Computed values

r2SCAN+U+rVV10 predicts that orthorhombic CrF2 (#33) has a cell volume per atom of 12.5 Å^3/atom. Experimentally, CrF2 (P21/c) has a volume of 12.96 Å³/atom (diffraction).